First-principles data

formula  space group  system  theory  calculated band gap [eV]  expt.
HgZnS2  P6_3mc  [1-100], [0001] shear strain component = +6.75%  DFT-PBEsol  0.4  -
GeSc2S4  I-4m2  -  B3PW91  1.7  -
wurtzite boron nitride  -  (10-10) in-plane biaxial strain of +0.5%  GW (G0W0 from PBE)  6.8  unstrained BN (hexagonal, P63/mmc): band gap 5.8 eV (298 K)
Ga3AlN4  Cm  (010) in-plane biaxial strain of -2%  HSE06@PBE  3.7  Ga3AlN4 (alloy, P63mc): band gap 3.95 eV (film, 106 nm, 300 K, spectroscopic ellipsometry)
LaMn2Li3  P6/mmm  uniaxial [1-100] strain of +2.4%, laterally clamped  DFT-PBEsol  0.0  -
BeZnSeTe  P3m1  -  DFT-r2SCAN  1.7  -
Li2Ba2Mg2O5  P-3m1  -  HSE06@PBE  3.3  -
AlCl3  R-3  on the lattice of FeCl3  r2SCAN+rVV10  5.6  -
MgCl2 (magnesium chloride)  P4_2/mnm  -  HSE06@PBE  6.1  MgCl2 (R-3m): band gap 9.2 eV
Ga2AlAs3  Imm2  +2% biaxial strain in the (001) plane, other dimensions held  HSE06@PBE  1.3  -
BaCaTi2O6  P4/mmm  (001) in-plane biaxial strain of +0.5%  HSE06+D3(BJ)  3.3  -
B1 cesium fluoride  -  (001) in-plane biaxial strain of +1.5%  rev-vdW-DF2  5.1  unstrained CsF (rocksalt, Fm-3m): band gap 9.9 eV